DFT (PBEsol) gives a phosphorus substitutional on arsenic (site 3 of 5) in As5 Ga6 In2 Sb3 in P3m1 (site fraction 1/15) a substitutional energy of 0.0 eV.
DFT-LDA gives an arsenic substitutional on selenium in Pt1 S2 Se2 Zr1 in P-3m1 (site fraction 1/8) (remark: doubtful: it includes the strain energy of another functional's geometry) a substitutional energy of 0.8 eV.
PET-OMAD-S (machine-learned potential) gives Au1 In1 La1 in Pnma (remark: without LO-TO splitting) a highest phonon wavenumber at q = 0 (without LO–TO splitting) of 169 cm-1.
DFT (r2SCAN) gives the neutral aluminum vacancy (site 1 of 2) in Al4 La3 Si6 in P-3m1 (52-atom supercell, referenced to the pure elements) (remark: doubtful) an E_form of 1.3 eV.
DFT (PBEsol) gives a (100) film of HfAu4Ga (about 7 Å thick ({110} on the underlying tetragonal axes), with Ni for the outermost Au) a work function Φ of 4.3 eV.
DFT (PBEsol) gives a cadmium substitutional on zinc (5-fold site) in Al1 Ge4 La2 Zn3 in P-4m2 (with 8.33% cadmium) a density of states within about 0.4 eV of the Fermi energy of 0.392 states/eV per atom.
DFT (r2SCAN) gives the (1 0 0) surface of Ce1 P2 Ru2 in I4/mmm (d_slab = 8.0 Å) a surface energy of 1.6 J/m2.
TASK gives a neutral carbon self-interstitial in C1 Sc1 Te1 Y1 in P63mc (32-site supercell) a density of states within about 0.4 eV of the Fermi energy of 0.179 states/eV per atom.
DFT (r2SCAN) predicts that a silicon substitutional on phosphorus in a sheet of O8 P2 W1 (site fraction 1/6) (remark: doubtful) has a work function Φ of 9.9 eV.
DFT-LDA predicts that Ge substituting for Al (site 6 of 7) in GaAl7P3As5 in Pm (1 in 14) (remark: doubtful: it includes the strain energy of another functional's geometry) has a substitutional energy of 1.8 eV.
optB86b-vdW predicts that a neutral In-on-As antisite (next to 4 In) in In7GaP6As2 in Pm (32-atom cell, from the pure elements) (remark: doubtful: it includes the strain energy of another functional's geometry) has an E_form of 2.0 eV.
DFT (r2SCAN) gives BaSrRhO3 in C2/m a lattice parameter a of 13.73 Å, a unit-cell edge length b of 3.861 Å and a cell length c of 7.576 Å.
DFT-LDA gives the (11-20) surface of In3 N5 Sc2 in R3m (d_slab = 5.2 Å) (remark: doubtful: it includes the strain energy of another functional's geometry) a surface energy of 1.7 J/m2.
vdW-DF-C09 gives the (0 1 0) surface of Ge1 Mn1 Zr1 in Pnma (d_slab = 3.7 Å) a net spin moment of 0.9 μB per atom.
DFT-LDA predicts that Mg1 Pb5 S2 Se4 in P-1 has a calculated largest energy gap near the Fermi level of 0.469 eV and a calculated energy of the lowest unoccupied state relative to the highest occupied state of 0.469 eV.
DFT (r2SCAN) gives Lu1 O2 Rb1 in P63/mmc a lattice parameter a of 3.399 Å and a cell length c of 12.96 Å.
DFT (r2SCAN) predicts that the (1 0 0) surface of Co1 La1 Si3 in I4mm (d_slab = 8.3 Å) has a calculated energy gap of 0.0 eV.
PET-MAD-S 1.6+D3(BJ) (machine-learned potential) predicts that H4 I1 N1 in P4/nmm has a shear modulus (VRH average) of 7.41 GPa, an E_Hill of 19.04 GPa, a second-order elastic constant C11 of 27.87 GPa, a second-order elastic constant C12 of 4.47 GPa, a second-order elastic constant C13 of 12.42 GPa and a second-order elastic constant C33 of 18.35 GPa.
PBEsol+D3(BJ) gives La2 O1 Se2 in Cmc21 (remark: doubtful: it includes the strain energy of another functional's geometry) a formation enthalpy of -2.6 eV per atom.
DFT (PBEsol) gives As1 S1 U1 in P4/nmm a mean atomic volume of 19 A^3/atom. When it is measured, the volume is 20.41 Å³/atom (diffraction).
DFT (PBEsol) gives Li4Si2Se5S in Cm an incompressibility of 33 GPa.
MACE-MPA-0 (machine-learned potential) predicts that Ga1 Ru1 Sr1 in P4/nmm has a formation enthalpy of -0.3 eV per atom.
DFT (r2SCAN) gives the neutral carbon vacancy (next to 4 Hf and 2 Ta) in C3 Hf2 N1 Ta2 in Pmmm (32-site supercell) a density of states within about 0.4 eV of the Fermi energy of 0.266 states/eV per atom.
DFT (r2SCAN) predicts that Ge1 Sc2 Si1 Ti2 in Imma has a density of states within about 0.4 eV of the Fermi energy of 0.791 states/eV per atom and a mixing energy relative to ScTiSi and ScTiGe in the P4/nmm structure of 0.201 meV/atom.
DFT (PBEsol) gives a neutral Cu interstitial in SnAl2O4 in Ama2 (42-atom cell, from the pure elements) an E_form of 2.9 eV.
DFT (PBEsol) gives a magnesium substitutional on indium in Au6 In1 in P4/mmm (site fraction 1/4) (remark: doubtful: the k-mesh, or the interpolation on it, may be too coarse) a density of states within about 0.4 eV of the Fermi energy of 0.307 states/eV per atom.
DFT (PBEsol) gives Co substituting for Pd (site 3 of 4) in Pt4Pd7Ni in P-3m1 (3.57% Co) a lattice parameter a of 2.727 Å, a cell length c of 26.71 Å, a mean dopant-site bond length (CN = 12) of 2.656 Å and a relative variation of the volume per atom of -0.524 %.
r²SCAN-L predicts that the neutral vanadium vacancy in Cr2 V1 W1 in P4/mmm (32-site supercell) has a density of states within about 0.4 eV of the Fermi energy of 0.848 states/eV per atom.
DFT (PBEsol) gives Er1 Ir2 Si2 in I4/mmm a lattice parameter a of 4.038 Å, a cell length c of 9.907 Å, a volumetric mass density of 12.50 g/cc, a ⟨d_NN⟩ of 2.527 Å and a minimum atomic pair distance r_min of 2.383 Å.
r²SCAN+D3(BJ) gives an oxygen substitutional on nitrogen (next to 3 Al and 1 Sc) in Al1 Ga1 N3 Sc1 in P63mc (site fraction 1/18) a substitutional energy of -0.8 eV.
hybrid DFT (HSE06) predicts that the (100) surface of PbSn4Se5 in C2/m (12.2 Å film) (remark: doubtful: the cells may differ in a second way, such as a distortion that only some of them made, so their differences needn't come from the stated change) has a calculated energy gap of 1.2 eV.
TASK gives the (1 1 0) surface of Br4 Ca1 Li2 in C2/m (d_slab = 16.2 Å) an ionization potential (IP) of 7.5 eV.